Simulation summary

| compound | symmetry | case | theory | remark | result | measured |
|---|---|---|---|---|---|---|
| BeHgO2 | P21 | - | r2SCAN+rVV10 | - | volume 11.8 Å³ per atom | - |
| Mo2CrBe3N6 | Cm | - | DFT-r2SCAN | - | energy of formation -0.85 eV per atom | - |
| Tc2Bi2O7 | Ima2 | - | DFT-HSE06 | - | calculated band gap 2.26 eV | - |
| Mo2WMgSe6 | Imm2 | - | r2SCAN+rVV10 | the magnetic order is undecided | largest atomic moment 0.39 μB; magnetisation 0.06 T; lead of parallel spins over the best other order 1 meV per magnetic atom | - |
| epsilon1-Cu3Ge | - | NM calculation | r2SCAN+rVV10 | - | energy of formation 0.00 eV per atom | - |
| Ag3ScZrTe5 | P21/m | - | r2SCAN+rVV10 | - | volume 26.6 Å³ per atom | - |
| Ni3BiN | P4/nmm | - | r2SCAN+rVV10 | - | energy of formation -0.01 eV per atom | - |
| InZn3Cu3 | P21/m | - | DFT-r2SCAN | - | density 8.21 g/cm³; energy above competing phases 24 meV/atom; cohesive energy 2.73 eV/atom; states at Fermi level 0.25 per eV per atom | - |
| (10-11)-oriented Co4Fe3 surface | R3 | - | DFT-r2SCAN | - | surface energy 2.63 J/m² | - |
| Bi2WO7 | Pc | - | r2SCAN+rVV10 | - | density 8.94 g/cm³; energy above competing phases 117 meV/atom; cohesive energy 4.94 eV/atom | - |
| GeV2S5 | R-3m | - | r2SCAN+rVV10 | - | energy of formation -0.79 eV per atom | - |
| RuMnBaNaO6 | F-43m | - | DFT-r2SCAN | - | volume 11.5 Å³ per atom | - |
| Al2Sr2O5 | Ima2 | - | DFT-r2SCAN | - | density 4.59 g/cm³; energy above competing phases 52 meV/atom; cohesive energy 5.99 eV/atom | - |
| rutile-type ZrO2 | P42/mnm | - | DFT-r2SCAN | - | volume 12.9 Å³ per atom | ZrO2 (P21/c): volume = 11.70 Å³/atom (diffraction) |
| (010)-oriented pyroxene-type GaBiO3 surface | - | - | DFT-r2SCAN | may be polar | surface energy 1.99 J/m² | - |
| CoAgCaF6 | P21/c | - | r2SCAN+U | - | energy of formation -2.64 eV per atom | - |
| Cr3Ti3GeSiSb | P-6 | - | DFT-r2SCAN | - | energy of formation -0.43 eV per atom | - |
| ordered CuSe0.2S0.8 | P-1 | - | r2SCAN+rVV10 | - | density 5.08 g/cm³; energy above competing phases 6 meV/atom; cohesive energy 3.83 eV/atom; states at Fermi level 0.55 per eV per atom | - |
| Y2SbTeCl | R3m | - | DFT-HSE06 | - | calculated band gap 1.03 eV | - |
| anatase HfO2 | I41/amd | no spin | DFT-r2SCAN | - | energy of formation -3.77 eV per atom | HfO2 (monoclinic, P21/c): formation enthalpy = -1144.7 kJ/mol (298 K) |
| PtSc4Si4 | C2/m | - | the RPA on formation and cohesion (on r2SCAN's orbitals) | - | formation energy by the RPA -0.91 eV per atom; cohesive energy by the RPA 5.27 eV per atom | - |
| HP-Bi2O3 | P31c | - | DFT-r2SCAN | - | bulk modulus 42 GPa | bulk modulus = 32.8 GPa (equation of state from high-pressure diffraction) |
| Ni2P2O7 | P-31m | - | r2SCAN+U | - | lead of parallel spins over the best other order -7.5 meV per magnetic atom | - |
| MnCoP2 | Pmn21 | - | DFT-r2SCAN | - | density 6.26 g/cm³; energy above competing phases 69 meV/atom; cohesive energy 4.20 eV/atom; states at Fermi level 0.62 per eV per atom | - |